DFT results

hexagonal ordered Si0.5Sn0.5 (P63mc, #186), (0001)-plane biaxial strain: -1.5% / LDA (remark: without LO-TO splitting) / top optical phonon: 368 cm-1
rhombohedral PtPdSr2 (R3m, #160) / r²SCAN (remark: without LO-TO splitting) / top optical phonon: 192 cm-1
monoclinic VP4 (C2/c, #15) / GGA-PBEsol (remark: without LO-TO splitting) / top optical phonon: 502 cm-1
trigonal Mg2Hg2Sr3P4 (P-3m1, #164) / PET-OMAD-S (machine-learned potential) (remark: without LO-TO splitting) / top optical phonon: 328 cm-1
orthorhombic ordered Sn0.5Si0.125Ge0.375 (Pmm2, #25), +4.5% shear deformation between [001] and [100] / PET-MAD-S 1.6 (machine-learned potential) (remark: without LO-TO splitting) / top optical phonon: 346 cm-1
rhombohedral Zn2CdCaTe4 (R3m, #160) / GGA-PBEsol (remark: without LO-TO splitting) / top optical phonon: 230 cm-1
geikielite (TiMgO3) (R-3, #148), -2.4% axial strain in the [1-100] direction / r²SCAN (remark: without LO-TO splitting) / top optical phonon: 728 cm-1; vs measured: unstrained TiMgO3 (R-3): highest zone-centre phonon = 714 cm⁻¹ (powder, 293 K, Raman spectroscopy)
orthorhombic Sn2PbSrO6 (Imm2, #44) / MACE-MPA-0 (machine-learned potential) (remark: without LO-TO splitting) / top optical phonon: 654 cm-1
orthorhombic ordered Ge0.25Si0.75 (Fmm2, #42) / GGA-PBEsol (remark: without LO-TO splitting) / top optical phonon: 500 cm-1; vs measured: Ge0.25Si0.75 (diamond-type random alloy, Fd-3m): highest zone-centre phonon = 502 cm⁻¹ (film, 300 K, Raman scattering)
cubic HgTe (F-43m, #216), -1% axial strain in the [111] direction / rev-vdW-DF2 (remark: without LO-TO splitting) / top optical phonon: 105 cm-1; vs measured: HgTe (zinc blende, F-43m): highest zone-centre phonon = 116 cm⁻¹ (film, 1.5 K, resonant Raman scattering)
tetragonal TaRb2FrO4 (I-42m, #121) / r2SCAN+D3(BJ)-ATM (remark: without LO-TO splitting) / top optical phonon: 834 cm-1
orthorhombic Ru3W5 (Cmmm, #65) / PET-OMat-S (machine-learned potential) (remark: without LO-TO splitting) / top optical phonon: 224 cm-1
orthorhombic Li2KF3 (Immm, #71) / SevenNet-l3i5 (machine-learned potential) (remark: without LO-TO splitting) / top optical phonon: 441 cm-1
orthorhombic PtW2Ti (Ama2, #40) / PET-OMAD-S (machine-learned potential) (remark: without LO-TO splitting) / top optical phonon: 345 cm-1
orthorhombic SnGa5 (Cmmm, #65) / PET-OMAD-S (machine-learned potential) (remark: without LO-TO splitting) / top optical phonon: 136 cm-1
tetragonal CuPt2 (I4/mmm, #139) / MACE-MPA-0 (machine-learned potential) (remark: without LO-TO splitting) / top optical phonon: 204 cm-1
HfPtSi (Pnma) / GGA-PBEsol (remark: without LO-TO splitting) / top optical phonon: 400 cm-1
TiSi2-type Al2Ru / r²SCAN (remark: without LO-TO splitting) / top optical phonon: 476 cm-1
hexagonal NbVC2 (P-6m2, #187), constrained to the TaNbC2 lattice / GGA-PBEsol (remark: without LO-TO splitting) / top optical phonon: 660 cm-1
MgHgZn3S5 (R3m) / GGA-PBEsol (remark: without LO-TO splitting) / top optical phonon: 386 cm-1
rhombohedral Ga2Zn2O5 (R3m, #160), +3% equibiaxial strain in (10-10), other strain components zero / MACE-MPA-0 (machine-learned potential) (remark: without LO-TO splitting) / top optical phonon: 573 cm-1
NiCo2Pt (P4/mmm) / EAM (force field) (remark: without LO-TO splitting) / top optical phonon: 282 cm-1
Mg2Cd2HgSe5 (Imm2) / GGA-PBEsol (remark: without LO-TO splitting) / top optical phonon: 285 cm-1
monoclinic Sc2ZnGeN4 (Pm, #6) / PET-MAD-S 1.6 (machine-learned potential) (remark: without LO-TO splitting) / top optical phonon: 717 cm-1